Simulation summary

TaNb4CN4 in P-6m2, No. 187 was studied in DFT (PBE), where its cell volume per atom equals 11.0 A^3/atom.

Within DFT (PBE), Pt3CoGeSi3 in Pm, No. 6 is found to have a cell volume per atom of 14.8 A^3/atom.

monoclinic InSe (at p = 1.5 GPa) was studied in r2SCAN+rVV10, where its cell volume per atom equals 25.2 A^3/atom.

Within PET-OMAD-S (machine-learned potential), ordered Mo0.5W0.5Se3 in P4mm, No. 99 (remark: doubtful: it relaxed to a cell whose proportions differ from the given one's by over 8%) is found to have a cell volume per atom of 32.1 A^3/atom.

ordered W1.5Mo1.5BP in Amm2, No. 38 ((001) biaxial strain, ε = +2%) was studied in PET-MAD-S 1.6 (machine-learned potential), where its cell volume per atom equals 13.1 A^3/atom.

Within TPSS, Pb3HgMgTe5 in R3m is found to have a cell volume per atom of 32.0 A^3/atom.

Cd2HgZnS4 in P3m1 (-0.8% biaxial strain in the (0001) plane) was studied in PBE+D3(BJ), where its cell volume per atom equals 23.9 A^3/atom.

Within DFT (PBEsol), ordered Hf0.2Zr0.8O2 in I4/mmm, No. 139 ((001) biaxial strain, ε = -2.25%) is found to have a cell volume per atom of 10.4 A^3/atom.

MgPbSn2O6 in P4/mmm, No. 123 was studied in DFT (PBEsol), where its cell volume per atom equals 13.1 A^3/atom.

Within PW91, CdZn3SeTe3 in P4/mmm is found to have a cell volume per atom of 24.4 A^3/atom.

HfZrVN3 in P3m1, No. 156 ((0001) biaxial strain, ε = -1.6%) was studied in r2SCAN meta-GGA (remark: doubtful), where its cell volume per atom equals 10.6 A^3/atom.

ordered InSb0.75As0.25 in P-43m, No. 215 was studied in DFT (PBE), where its cell volume per atom equals 34.7 A^3/atom.

Na3AsP2H18 in P-3m1 (-1.5% biaxial strain in the (10-10) plane) was studied in DFT (PBE), where its cell volume per atom equals 9.1 A^3/atom.

Within RPBE, AuBS2 in I-42d, No. 122 is found to have a cell volume per atom of 16.8 A^3/atom.

ilmenite-type MgGeO3 (at p = 1.5 GPa) was studied in PET-OMat-S (machine-learned potential), where its cell volume per atom equals 10.0 A^3/atom. When MgGeO3 (R-3) at ambient pressure is measured, the volume is 9.67 Å³/atom (diffraction).

Within CHGNet 0.3.0 (machine-learned potential), NaTiNBr in R3m is found to have a cell volume per atom of 16.5 A^3/atom.